PBEsol predicts that Fe₁₇Sc₂C₃ (space group R3̄m, No. 166) (+2.4% axial strain along [0001] at fixed cross-section) has a calculated VBM–CBM gap of 0.00 eV.
LDA predicts that Ga2AsCl (space group Pmn21) (+1.12% shear strain between [001] and [010]) has a density of states within about 0.2 eV of the Fermi energy of 0.059 states/eV per atom, a strain energy of 0.289 meV/atom and a shearing stress of 0.393 GPa.
PBEsol predicts that fergusonite lanthanum niobate (+1% biaxial (010) strain at constant perpendicular cell length) has a strain energy of 2.651 meV/atom and an average in-plane normal stress (+ tensile, − compressive) of 3.209 GPa.
PBEsol predicts that ordered Ge₀.₅Si₀.₅O₂ (space group I4̄, No. 82) (uniaxial strain ∥ [001]: +1%) has a V/N of 15.5 Å³/atom.
SevenNet-0 (machine-learned potential) gives V₃HfN₄ (space group Cmmm, No. 65) a V/N of 9.5 Å³/atom.
PET-OMat-S+D3(BJ) (machine-learned potential) gives selenium (Se) (space group P3₁21, No. 152) a V/N of 25.3 Å³/atom. When it is measured, the volume is 27.10 Å³/atom (diffraction).
PW91 gives half-Heusler SnAuLu a V/N of 24.6 Å³/atom. In the lab, it shows a volume of 23.58 Å³/atom (diffraction).
PBE predicts that Fe₂Mn (space group P3̄m1, No. 164) (remark: doubtful: the pseudopotential, basis or grid may have caused an error) has a lowest q = 0 optical phonon frequency ν_opt (minus sign if imaginary) of 130.2 1/cm.
HSE06@PBE gives a sheet of BiSbTe3 a calculated VBM–CBM gap of 1.18 eV.
PBE gives ordered Hf₀.₂₅Ti₀.₂₅Zr₀.₅O₂ (space group I4̄2m, No. 121) (-1.5% (110) biaxial strain) a unit-cell parameter a of 5.074 Å, a cell parameter along the c axis of 10.35 Å, a mass per unit volume of 6.693 g cm⁻³, a mean nearest-neighbour distance of 1.988 Å, a smallest first-neighbour distance of oxygen of 1.847 Å and a d_max from O to its first coordination shell of 2.211 Å.
PBEsol predicts that ordered Ba₀.₅Sr₀.₅ZrO₃ (space group P4/mmm, No. 123) (+2.25% shear, axes [100] and [001]) (remark: doubtful) has a hole eff. mass (directional harmonic avg.) of 1.227 m_0.
PET-OMat-S (machine-learned potential) predicts that Ga2AlN3 (space group P3m1) (-3% uniaxial strain along [11-20], other dimensions held) has a strain energy of 11.24 meV/atom and a uniaxial stress σ (positive in tension) of -10.88 GPa.
HSE06 gives a sheet of Zr2S3Se a calculated E_g^dir of 1.647 eV.
GFN1-xTB (tight binding) predicts that ZrSi₅N₈ (space group I4̄, No. 82) (remark: doubtful: the cell is unstable against strain in DFT) has an elastic constant C44 of 74.84 GPa, a Poisson's ratio (Hill) of 0.361, a polycrystalline longitudinal sound velocity of 8.598 km s⁻¹, a v_t (polycrystal) of 4.005 km s⁻¹ and a Debye temperature from elastic wave velocities of 603.4 K.
HSE06@PBE gives ordered Sn₀.₅Ge₀.₂₅Si₀.₂₅O₂ (space group I4̄, No. 82) (-0.8% (110) biaxial strain) a calculated VBM–CBM gap of 3.45 eV.
PBEsol gives layered LiCoO2 (space group R-3m) (+4.5% uniaxial strain along [0001], other dimensions held) (remark: doubtful) a one-third of the trace of the high-frequency dielectric tensor of 8.680 and a zero-frequency electronic refractive index (directional average) of 2.946.
PBEsol gives TiBaO₂S (space group Pmm2, No. 25) (-2.4% biaxial (010) strain at constant perpendicular cell length) (remark: without LO-TO splitting) a top zone-centre optical mode of 759 1/cm.
r2SCAN predicts that Pb2ZrTiO6 (space group Fm-3m) (at 2.5 GPa) has a calculated E_g^dir of 2.918 eV.
PBE predicts that MnFe₃B₂ (space group Fmm2, No. 42) has a magnetization M of 1.06 μB per atom.
r2SCAN gives ZnSbAsO (space group P4/nmm, No. 129) (pressurized to 6 GPa) a density of states within about 0.2 eV of the Fermi energy of 0.082 states/eV per atom.
GW (G0W0 from PBEsol) predicts that copper(I) oxide (Cu₂O) (space group Pn3̄m, No. 224) (+4.5% shear, axes [001] and [110]) has a calculated VBM–CBM gap of 1.22 eV. Measurements on unstrained Cu2O (cuprite, Pn-3m) find a band gap of 2.17 eV.
PBEsol predicts that PtIr (space group Cmmm, No. 65) has a density of states within about 0.2 eV of the Fermi energy of 1.198 states/eV per atom and a mean Fermi velocity ⟨v_F⟩ of 5.484 10⁵ m/s.
rev-vdW-DF2 predicts that 1T-platinum diselenide has a lowest q = 0 optical phonon frequency ν_opt (minus sign if imaginary) of 158.6 1/cm.
PBEsol gives zirconium silicon sulfide (ZrSiS) (space group P4/nmm, No. 129) (-0.8% (110) biaxial strain) a strain energy of 2.551 meV/atom and an average in-plane normal stress (+ tensile, − compressive) of -2.798 GPa.